[PET-OMat-S (machine-learned potential)] Ni6GaAl5 (space group Cmmm, #65), V(Al)^{0} (site 3 of 3), 36-atom supercell, referenced to the pure elements: formation enthalpy = 2.5 eV
[r²SCAN+SOC] V2Ta3Nb2C7 (space group R3m, #160), O(C) (site 3 of 7), O doping level: 4.76%: density of states within about 0.4 eV of the Fermi energy = 0.370 states/eV per atom
[HSE] LaAlTaNbO8 (space group P2): mean nearest-neighbour (NN) distance of tantalum for a coordination number of 4 = 1.966 angstrom, mean nearest-neighbour (NN) distance of niobium for a coordination number of 4 = 1.876 angstrom
[AM05] Hf2Zn2Ga (space group P4/mbm, #127), Sn(Ga), site fraction 1/6 (remark: doubtful: it includes the strain energy of another functional's geometry): ΔE_sub = 0.4 eV
[HISS+SOC] CaPt2Ga2 (space group P4/nmm, #129), (100)-oriented surface, 6.1 Å thick film (remark: doubtful: it includes the strain energy of another functional's geometry): surface energy = 1.2 J m⁻²
[r²SCAN] ZnGaNS (space group Pmc21, #26): theoretical E_g = 1.4 eV
[r²SCAN] YFeF6 (space group Fm-3m, #225), (001)-oriented surface, 4.1 Å thick film: theoretical E_g = 1.7 eV
[MACE-MPA-0 (machine-learned potential)] LaTiGe (space group P4/nmm, #129), (100)-oriented surface, 4.1 Å thick film: surface energy = 1.1 J m⁻²
[MACE-MPA-0 (machine-learned potential)] BaMgPdAl (space group R3m, #160): cell volume per atom = 28 Å3/atom
[GGA-PBEsol] Ca2Ni3AgSb4 (space group P-4m2, #115), V(Sb)^{0} (site 2 of 3), 30-atom supercell, referenced to the pure elements: formation enthalpy = 1.5 eV
[r²SCAN] Zr2TiMoC4 (space group C2/m, #12), V(C)^{0} (next to 1 Mo, 2 Ti and 3 Zr), supercell size: 32 atoms: density of states within about 0.4 eV of the Fermi energy = 0.291 states/eV per atom
[GGA-PBEsol] In3Al2Sb5 (space group Imm2, #44), (100)-oriented surface, 9.0 Å thick film: theoretical E_g = 0.7 eV
[r²SCAN] Co2AgAl (space group P3m1, #156), (11-20)-oriented surface, 4.0 Å thick film: ⟨d_NN⟩ = 2.430 angstrom, vertical distance between the film's topmost and bottommost nuclei = 2.955 angstrom, shortest interatomic contact = 2.217 angstrom
[r²SCAN] chalcopyrite BeCN2 (space group I-42d): m_e* = 0.39 mₑ
[EAM (force field)] FePt4Ni4 (space group I4/mmm), (100) surface, 7.8 Å film: surface energy = 2.5 J m⁻²
[GGA-PBEsol] GaS (space group R-3m, #166), Ir(S), site fraction 1/14 (remark: doubtful: it includes the strain energy of another functional's geometry): ΔE_sub = 4.1 eV
[r²SCAN+rVV10] WMnPd14 (space group P4/mmm, #123), W(Pd)^{0} (site 4 of 5), 32-atom supercell, referenced to the pure elements: formation enthalpy = 0.4 eV
[GGA-PBEsol] CePd2In (space group P63/mmc, #194): cell volume per atom = 20 Å3/atom; vs observed: volume 21.32 Å³/atom (diffraction)
[HSE] Ca2Ti2S3O3 (space group Fmm2): theoretical E_g = 1.6 eV
[MS-B86bl] Y5Ir3 (space group P63/mcm, #193), Au(Ir), site fraction 1/12: density of states within about 0.4 eV of the Fermi energy = 0.726 states/eV per atom
[r²SCAN] Sc3RuAl3Sn2 (space group P-62m, #189), W(Sc), site fraction 1/9: lattice parameter a = 6.911 angstrom, c-axis lattice parameter = 4.143 angstrom, ⟨d⟩ from the doped site to its 11 NNs = 3.043 angstrom, relative change in volume per atom = -1.570 %
[r²SCAN+rVV10] TiSi7C8 (space group Cm, #8), N(C) (site 6 of 8), site fraction 1/16 (remark: doubtful: the moment doesn't fit the electron count, so bands are partly filled on this k-mesh): theoretical largest gap near E_F = 1.880 eV, theoretical energy separation between the highest filled and lowest empty states = 0.000 eV
[r²SCAN] Pd2F5 (space group P-1, #2), V(F)^{0} (site 3 of 5), F-rich limit, 28-atom supercell: formation enthalpy = 2.2 eV
[mTASK] double perovskite Sr2AlTaO6 (space group Fm-3m, #225), In(Sr), site fraction 1/8: net spin magnetization integrated over the cell = 1 Bohr magnetons, highest spin magnetic moment among all atomic sites = 0.518 Bohr magnetons